According to optB86b-vdW, rhombohedral LaSI (R-3m) has a mean atomic volume of 34.8 Å3/atom.
According to PBEsol, monoclinic ordered CuAl0.5Ga0.5SeTe (C2) has a mean atomic volume of 24.0 Å3/atom.
At the PBEsol level, rhombohedral ordered Mg0.75Cd0.25Ge2 (R-3m) shows a mean atomic volume of 21.1 Å3/atom.
At the r2SCAN level, hexagonal TiRuAs (P-62m) shows a mean atomic volume of 14.9 Å3/atom.
According to PBEsol, monoclinic AgInTe2O8 (C2/m) (under biaxial strain of +3% in the (001) plane) (remark: doubtful: it relaxed to a cell whose proportions differ from the given one's by over 8%) has a mean atomic volume of 16.4 Å3/atom.
According to r2SCAN, trigonal GaAl2BAs4 (P3m1) has a mean atomic volume of 20.6 Å3/atom.
At the PBEsol level, rhombohedral Cu3VS3Te (R3m) shows a mean atomic volume of 20.1 Å3/atom.
At the PBEsol level, orthorhombic BaMgS2 (Pnma) shows a mean atomic volume of 25.3 Å3/atom.
At the SOGGA level, Ti2CoGa3 (P4/mmm) shows a mean atomic volume of 13.8 Å3/atom.
In the lab, KMgSb (P4/nmm) shows a volume of 31.65 Å³/atom (diffraction). At the PBEsol level, tetragonal KMgSb (P4/nmm) shows a mean atomic volume of 30.9 Å3/atom.
According to LDA, orthorhombic Hf2TiAlC4 (Pmmm) has a mean atomic volume of 11.0 Å3/atom.
According to HSE06, rhombohedral Sc2YAl2N5 (R3m) has a mean atomic volume of 10.7 Å3/atom.
According to r2SCAN, InAl3Sb2As2 (Cm) (+0.8% biaxial strain in the (010) plane) has a mean atomic volume of 27.7 Å3/atom.
According to HSE12s, orthorhombic Ag8CuNi (Cmmm) has a mean atomic volume of 16.5 Å3/atom.
According to PET-OMAD-S+D3(BJ) (machine-learned potential), Hf2SnSSe5 (P3m1) has a mean atomic volume of 22.7 Å3/atom.
At the HSE06 level, tetragonal ZnV2Ga4 (I4/mmm) shows a mean atomic volume of 15.4 Å3/atom.
In the lab, TaIr (Pmma) shows a volume of 15.47 Å³/atom (diffraction). At the vdW-DF3-opt1 level, L10 TaIr shows a mean atomic volume of 15.7 Å3/atom.
Experimentally, unstrained GaSe (P63/mmc) has a volume of 24.13 Å³/atom (diffraction). According to PET-MAD-S 1.6+D3(BJ) (machine-learned potential), gamma-GaSe (R3m) (+1.6% uniaxial strain along [11-20]) has a mean atomic volume of 24.6 Å3/atom.
According to PET-MAD-S 1.6 (machine-learned potential), monoclinic ordered Cd0.25Zn0.75Se0.5Te0.5 (Pm) (under biaxial strain of -2.4% in the (010) plane) has a mean atomic volume of 26.3 Å3/atom.
At the PET-MAD-S 1.6 (machine-learned potential) level, Ra2YMoO6 (Fm-3m) (-1.5% biaxial strain in the (001) plane) shows a mean atomic volume of 15.0 Å3/atom.
At the r2SCAN level, orthorhombic Rb2CaClI3 (Immm) shows a mean atomic volume of 43.9 Å3/atom.
According to r2SCAN, hexagonal AgAl4 (P-6m2) has a mean atomic volume of 16.2 Å3/atom.
According to PBEsol, Ba2InRh3O8 (R3m) has a mean atomic volume of 14.9 Å3/atom.
According to HSE06, rhombohedral BaLiCu2 (R3m) has a mean atomic volume of 24.2 Å3/atom.
Measurements on unstrained PdSe2 (Pbca) find a volume of 21.20 Å³/atom (diffraction). At the PBEsol level, 1T-PdSe2 (P-3m1) (+2% uniaxial strain along [0001]) shows a mean atomic volume of 19.4 Å3/atom.
According to PET-OMAD-S (machine-learned potential), TiAl3-type Pd3In (I4/mmm) (+1% biaxial strain in the (110) plane) has a mean atomic volume of 15.8 Å3/atom.
According to MACE-MPA-0 (machine-learned potential), tetragonal ordered Cd0.5Hg0.5S (I-42d) has a mean atomic volume of 26.7 Å3/atom.
According to PET-MAD-S 1.6 (machine-learned potential), tetragonal Zr4TiNb3Ge4 (I-42m) has a mean atomic volume of 18.7 Å3/atom.
At the optB88-vdW level, tetragonal TaRu5Si4 (P4/mmm) shows a mean atomic volume of 13.4 Å3/atom.
According to r2SCAN, trigonal ordered ZnS0.25Se0.75 (P3m1) (external pressure of 6 GPa) has a mean atomic volume of 20.4 Å3/atom.
As measured, ScB2 (P6/mmm) has a volume of 10.08 Å³/atom (diffraction). At the SevenNet-0 (machine-learned potential) level, AlB2-type ScB2 shows a mean atomic volume of 10.1 Å3/atom.
According to TM, InAl3P4 (Pmm2) has a mean atomic volume of 21.4 Å3/atom.